First-principles data

Compound  Symmetry  System  Functional  Remark  Result  expt.
PtAg2Cu3  P-6m2  -  DFT (r2SCAN)  -  min. optical phonon freq. at Γ (imag. as negative) 39.69 cm⁻¹  -
LaY3Pd4O10  Pm  -2.4% biaxial strain in the (001) plane  DFT (r2SCAN)  -  min. optical phonon freq. at Γ (imag. as negative) 92.60 cm⁻¹; mean high-frequency relative permittivity 6.476; directionally averaged long-wavelength refractive index 2.545  -
orthorhombic BiNa2Cs  Pmmn  at 1.5 GPa  hybrid DFT (HSE06)  doubtful: the result may have an error that comes from the set-up or the analysis  min. optical phonon freq. at Γ (imag. as negative) 62.68 cm⁻¹  -
tetragonal SnAg2BeTe4  I-42m  +2.25% shear strain between [100] and [001]  PET-OMAD-S (machine-learned potential)  -  min. optical phonon freq. at Γ (imag. as negative) 40.83 cm⁻¹  -
monoclinic ZrHfY4N6  C2/m  -  hybrid DFT (HSE06)  -  min. optical phonon freq. at Γ (imag. as negative) 126.6 cm⁻¹  -
KSeO2H  P21/m  on the lattice of KSeO2F  DFT (PBEsol)  -  min. optical phonon freq. at Γ (imag. as negative) 55.94 cm⁻¹  -
rhombohedral BaAsO3  R3m  -  DFT (r2SCAN)  -  min. optical phonon freq. at Γ (imag. as negative) -102.6 cm⁻¹  -
tetragonal Zn2GeSiP4  I-42m  -  DFT (PBEsol)  -  min. optical phonon freq. at Γ (imag. as negative) 100.1 cm⁻¹; mean κ_lat (T = 300 K) 35.10 W/m·K; lattice thermal conductivity perpendicular to the c axis at 300 K 36.77 W/m·K; κph ∥ c at 300 K 31.76 W/m·K; average lattice thermal conductivity of the isotopically pure crystal at 300 K 37.88 W/m·K  -
Ca2AlF8  C2/m  +4.5% shear strain between [100] and [010]  hybrid DFT (HSE06)  -  min. optical phonon freq. at Γ (imag. as negative) 86.83 cm⁻¹  -
CdHg3O4  Pm  +1% biaxial strain in the (010) plane  r2SCAN+D3(BJ)  -  min. optical phonon freq. at Γ (imag. as negative) 47.66 cm⁻¹  -
V5Ni  Cmmm  -  hybrid DFT (HSE06)  -  min. optical phonon freq. at Γ (imag. as negative) 96.48 cm⁻¹  -
hexagonal LiIO3  -  at 10 GPa  DFT (PBEsol)  -  min. optical phonon freq. at Γ (imag. as negative) 175.3 cm⁻¹; mean κ_lat (T = 300 K) 6.226 W/m·K; lattice thermal conductivity perpendicular to the c axis at 300 K 5.792 W/m·K; κph ∥ c at 300 K 7.093 W/m·K; average lattice thermal conductivity of the isotopically pure crystal at 300 K 6.238 W/m·K  LiIO3 (P63) at ambient pressure: thermal conductivity 0.65 W/(m K) (along c, 298 K); LiIO3 (α, P63) at ambient pressure: thermal conductivity 1.27 W/(m K) (single crystal, in the basal plane)
trigonal Ti5S2Se6Te2  P3m1  -  rVV10  -  min. optical phonon freq. at Γ (imag. as negative) 15.47 cm⁻¹  -
tetragonal Ta8Si3C  P422  -  MACE-MPA-0 (machine-learned potential)  -  min. optical phonon freq. at Γ (imag. as negative) -151.8 cm⁻¹  -
monoclinic Cu2FeCd3O6  C2/m  -  DFT (PBEsol)  -  min. optical phonon freq. at Γ (imag. as negative) -154.8 cm⁻¹  -
trigonal Ga5InSb6  P3m1  -2% biaxial strain in the (10-10) plane  DFT (r2SCAN)  -  min. optical phonon freq. at Γ (imag. as negative) 26.06 cm⁻¹  -
rhombohedral ordered Mg0.5Hg0.5S  R3m  -  PET-OMAD-S (machine-learned potential)  -  min. optical phonon freq. at Γ (imag. as negative) 42.77 cm⁻¹; mean κ_lat (T = 300 K) 2.759 W/m·K; lattice thermal conductivity perpendicular to the c axis at 300 K 3.456 W/m·K; κph ∥ c at 300 K 1.365 W/m·K; average lattice thermal conductivity of the isotopically pure crystal at 300 K 2.793 W/m·K  -
monoclinic ScSbF6  C2/m  on the lattice of InSbF6  DFT (r2SCAN)  -  min. optical phonon freq. at Γ (imag. as negative) 23.95 cm⁻¹; mean high-frequency relative permittivity 2.506; directionally averaged long-wavelength refractive index 1.583  -
anti-ThCr2Si2-type BiLa2O2  -  -1.6% biaxial strain in the (001) plane  hybrid DFT (HSE06)  -  min. optical phonon freq. at Γ (imag. as negative) 59.48 cm⁻¹  -
tetragonal Zr3La  P4/mmm  -  hybrid DFT (HSE06)  -  min. optical phonon freq. at Γ (imag. as negative) 59.06 cm⁻¹  -
monoclinic ordered Ge0.5Si0.5O2  Cc  -  DFT (r2SCAN)  -  min. optical phonon freq. at Γ (imag. as negative) 37.94 cm⁻¹; mean high-frequency relative permittivity 2.354; directionally averaged long-wavelength refractive index 1.534  -
triclinic C2BrNO  P-1  at 4.5 GPa  HSE06+D3  -  min. optical phonon freq. at Γ (imag. as negative) 55.33 cm⁻¹  -
Mg2Si  Fm-3m  +3% biaxial strain in the (110) plane, other dimensions held  DFT (PBEsol)  -  min. optical phonon freq. at Γ (imag. as negative) 228.8 cm⁻¹  -
rhombohedral MgGeSe2  R-3m  -  DFT (r2SCAN)  -  min. optical phonon freq. at Γ (imag. as negative) 33.02 cm⁻¹  -